Computed values

[PET-OMAD-S+D3(BJ) (machine-learned potential)] triclinic C8H6N2O2Se4 (No. 2), +1.6% (100) biaxial strain: volume per atom = 12 Å^3/atom
[r2SCAN] tetragonal HfScIr2 (No. 131), [100] axis strained uniaxially by +3.6%: volume per atom = 17 Å^3/atom
[r2SCAN] VMnCo4Ga2 (R-3m), +3% biaxial strain in the (0001) plane: volume per atom = 12 Å^3/atom
[HSE06] orthorhombic BWO (No. 41), -2% (100) biaxial strain: volume per atom = 14 Å^3/atom; vs lab value: unstrained Bi2WO6 (Pca21): volume 13.55 Å³/atom (diffraction)